Calculated properties

Task: estimate the GFN1-xTB (tight binding) result for WMoS$_4$ (No. 12) (remark: doubtful).
Answer: conduction-band effective mass 1.33 m0

Task: estimate the GGA-PBEsol result for Sn$_5$Si$_3$ (No. 156).
Answer: near-Fermi-level density of states (DOS, window half-width ≈ 0.4 eV) 0.164 states/eV per atom

Q: What does LDA give for GaAl4As5 (Imm2) (+1% uniaxial strain along [001], other dimensions held)?
A: The computed direct band gap is 1.384 eV.

Q: What does GGA-PBE give for AlCo$_2$La$_2$As (No. 99) (+1.5% biaxial strain parallel to (001))?
A: The atomic volume is 21.3 Å^3/atom.

Q: What does PBE+D3(BJ) give for Ti2CS2 (I4/mmm) (remark: doubtful)?
A: The lattice parameter c is 10.12 Å.

Q: What does GGA-PBE give for Ta$_2$ScLuO$_8$ (No. 3) (+1.6% biaxial strain parallel to (001))?
A: The maximum first-shell O–neighbour separation r$_{max}$ is 2.310 Å and the strain component in the direction normal to (001) is -1.324 %.

Task: estimate the PW91 result for CaCu5-type Ni$_5$La.
Answer: near-Fermi-level density of states (DOS, window half-width ≈ 0.2 eV) 0.944 states/eV per atom, spin polarisation of the electronic states near the Fermi level -33.77 % and highest spin moment of any atom 0.334 μB

Task: estimate the PBE+D3 result for wurtzite InN (remark: doubtful).
Answer: stiffness matrix element C44 44.43 GPa, ν$_H$ 0.322, theoretical Vickers hardness (H$_v$, empirical model) 7.655 GPa, v$_L$ (polycrystal) 5.380 km s⁻¹, transverse wave speed c$_T$ in a polycrystalline solid 2.758 km s⁻¹ and Debye temperature from elastic wave velocities 364.6 K
In the lab, it shows a nanoindentation hardness of 8.8 GPa (295 K, nanoindentation on the basal faces) and a Debye temperature of 660 K (wurtzite, calorimetric, calorimetry). In the lab, InN (P63mc) shows a C44 of 55 GPa (film, grazing-incidence inelastic x-ray scattering).

Q: What does GGA-PBEsol give for SnGeSe$_2$ (No. 166) (+1% biaxial strain in (0001), no Poisson relaxation)?
A: The computed E$_{gap}$ is 0.00 eV.

Task: estimate the revTPSS result for CuAu-ordered AlGaN$_2$.
Answer: atomic volume 11.0 Å^3/atom

Q: What does WC give for Sr2ZrVO6 (P4/mmm) (+3% biaxial strain in the (001) plane)?
A: The Fermi-level density of states is 0.265 states/eV per atom, the spin polarisation of the electronic states near the Fermi level is 100 % and the highest spin moment of any atom is 0.963 μB.

Task: estimate the PET-OMat-S+D3(BJ) (machine-learned potential) result for ZnSnO$_2$ (No. 6) (at 12 GPa).
Answer: atomic volume 12.8 Å^3/atom

Q: What does LDA give for SrCaHf2O6 (I-42m)?
A: The formation energy is -3.68 eV/atom.

Q: What does LDA give for MgCo6P4 (P-6m2) (+1% uniaxial strain along [0001])?
A: The near-Fermi-level density of states (DOS, window half-width ≈ 0.4 eV) is 0.586 states/eV per atom.

Task: estimate the GGA-PBE result for Ni$_6$Mn$_8$P$_7$ (No. 174).
Answer: formation energy -0.50 eV/atom

Task: estimate the GGA-PBEsol result for Ag$_3$Br$_2$I (No. 139).
Answer: atomic volume 24.2 Å^3/atom

Q: What does GGA-PBEsol give for YPtBi (F-43m)?
A: The lowest zone-centre optic mode frequency (negative when imaginary) is 116.4 cm⁻¹.

Task: estimate the PET-MAD-S 1.6 (machine-learned potential) result for Ba3Al3SiGe2 (R32) (+4.5% biaxial strain in the (0001) plane, other dimensions held).
Answer: strain energy per atom 43.95 meV per atom and mean biaxial stress (tension positive) 4.908 GPa

Task: estimate the GGA-PBEsol result for GeSiO$_4$ (No. 113) (+2% biaxial strain parallel to (001)).
Answer: strain component in the direction normal to (001) -1.054 %

Task: estimate the r²SCAN result for Li2SrSnS4 (I-42m) (at 1 GPa).
Answer: hole effective mass m$_h$* harmonically averaged over directions 0.842 m0

Task: estimate the GGA-PBEsol result for Sn$_2$ScKO$_6$ (No. 123).
Answer: calculated density 5.418 g/cm^3, average nearest-neighbor distance 2.153 Å, lattice parameter a 3.986 Å, lattice parameter c 8.053 Å and average Sc-site bond length (12 nearest neighbors) 2.652 Å

Task: estimate the GGA-PBE result for Na2SO (P31m).
Answer: computed direct band gap 1.547 eV

Task: estimate the GGA-PBEsol result for Be$_2$ZnN$_2$ (No. 164).
Answer: computed E$_{gap}$ 3.26 eV

Task: estimate the PET-OMAD-S (machine-learned potential) result for HgCd$_3$S$_4$ (No. 215) (in the unit cell of Cd$_3$HgSe$_4$).
Answer: Voigt–Reuss–Hill shear modulus 18.82 GPa, modulus of elasticity (Hill average) 47.21 GPa, stiffness matrix element C11 48.11 GPa, stiffness matrix element C12 24.00 GPa, stiffness matrix element C44 25.37 GPa and ν$_H$ 0.254

Task: estimate the GGA-PBEsol result for LiC (No. 71) (+2% biaxial strain parallel to (010)).
Answer: ε$_s$ 6.4

Q: What does GGA-PBEsol give for W$_2$MoO$_9$ (No. 65) (under uniaxial strain of +3% in the [001] direction, other dimensions fixed)?
A: The strain energy per atom is 21.77 meV per atom and the σ$_{uniaxial}$ (tensile > 0) is 14.75 GPa.

Task: estimate the GGA-PBE result for SnO$_2$ (No. 20).
Answer: conduction-band effective mass 0.51 m0
Measurements on SnO2 (P42/mnm) find an electron mass of 0.3 m_e (density-of-states).

Task: estimate the GGA-PBE result for baddeleyite-type HfO$_2$ (remark: doubtful).
Answer: average nearest-neighbor distance 2.089 Å

Q: What does GGA-PBE give for NbTaLi$_2$O$_6$ (No. 146) (-2% biaxial strain parallel to (0001))?
A: The strain component in the direction normal to (0001) is 1.212 %.

Q: What does PW91 give for Zn$_2$Mg$_2$S$_3$Se (No. 38) (+1% biaxial strain parallel to (100))?
A: The hole effective mass m$_h$* harmonically averaged over directions is 0.507 m0.

Q: What does GGA-PBEsol give for Al$_2$GaN$_3$ (No. 8) (Cm ordered phase, 44% dissimilar pairs)?
A: The computed direct band gap is 3.091 eV.
As measured, Al2GaN3 (alloy, P63mc) has a band gap of 4.87 eV (film, optical transmittance and reflectance).

Q: What does GGA-PBE give for Sn$_3$SiO$_8$ (No. 65) (at 5 GPa)?
A: The hole effective mass m$_h$* harmonically averaged over directions is 1.541 m0.